Calculated properties

| Compound | Space group | Case | Theory | Remark | Result | lab value |
|---|---|---|---|---|---|---|
| Pu2SOF2 | P-4m2 | P-4m2 order with 33% unlike pairs | HSE06 | - | largest spin moment on one atom 4.567 μB | - |
| ordered Cd0.25Hg0.25Zn0.5Te | Cm, #8 | +0.5% biaxial strain in the (001) plane | Stillinger-Weber (force field) | - | energy relative to the unstrained cell 0.351 meV/atom; mean in-plane stress, positive in tension 0.358 GPa | - |
| TmZnSn | P63/mmc | - | r2SCAN | doubtful: the cells may be in different spin or electronic states, so their differences needn't come from the stated change | formation energy -0.54 eV per atom | - |
| C32H34N2O2Se2 | P-1, #2 | - | HSE06+D3(BJ) | - | electron effective mass 2.54 electron masses | - |
| TiVCSi | P-3m1, #164 | -1.6% uniaxial strain along [0001] | LDA | - | density of states within about 0.2 eV of the Fermi level 0.446 states/eV per atom | - |
| Sc2VAsO8 | I-4, #82 | -1% uniaxial strain along [001] | HSE06 | - | mean transverse strain 0.233 % | - |
| hematite (Fe2O3) | - | - | PBEsol | doubtful | volume 8.6 Å³ per atom | volume 10.06 Å³/atom (diffraction) |
| ordered CuGe0.5Sn1.5O3 | Cm, #8 | - | MACE-MPA-0 (machine-learned potential) | - | formation energy -1.18 eV per atom | - |
| HgMoO4 | P2/c | - | PBEsol | doubtful: two programs disagree under PBEsol | reflectance at 589 nm 28.81 % | - |
| Ta3CdN | Cmcm | - | MACE-MPA-0 (machine-learned potential) | - | lowest optical phonon at the zone centre (negative if imaginary) 40.90 cm⁻¹ | - |
| MgPd4Pt4 | I4/mmm, #139 | - | EAM (force field) | - | volume 15.1 Å³ per atom | - |
| YHCl2 | P63/mmc | +0.5% uniaxial strain along [1-100] | PET-MAD-S 1.6+D3(BJ) (machine-learned potential) | - | energy relative to the unstrained cell 0.186 meV/atom; uniaxial stress, positive in tension 0.589 GPa | - |
| LaFCl2 | P63/mmc, #194 | +0.8% biaxial strain in the (0001) plane | vdW-DF-C09 | doubtful: it relaxed to a cell whose proportions differ from the given one's by over 8% | theoretical band gap 3.91 eV | - |
| CoPd2PtS6 | R-3, #148 | - | MACE-MPA-0 (machine-learned potential) | - | formation energy -0.16 eV per atom | - |
| Ir7Fe2 | P-31m, #162 | - | PET-OMat-S (machine-learned potential) | not the ground state | formation energy -0.02 eV per atom | - |
| IrAl8 | I4/mmm, #139 | -1.5% biaxial strain in the (110) plane | TASK | - | theoretical band gap 0.00 eV | - |